Calculations on Mn2Ir5CuSi2 in Pbam with PBE yield a volume of 14 Å³ per atom.
With MACE-MPA-0 (machine-learned potential), we obtain for MoN (molybdenum mononitride) in P63/mmc a volume of 10 Å³ per atom. Experimentally, MoN (P63mc) has a volume of 10.01 Å³/atom (diffraction).
With r²SCAN+rVV10, we obtain for CaZnO2 in P3m1 a volume of 14 Å³ per atom.
With PBEsol, we obtain for ordered Sc0.8In0.2N in Immm (+3% biaxial strain parallel to (001)) a volume of 12 Å³ per atom.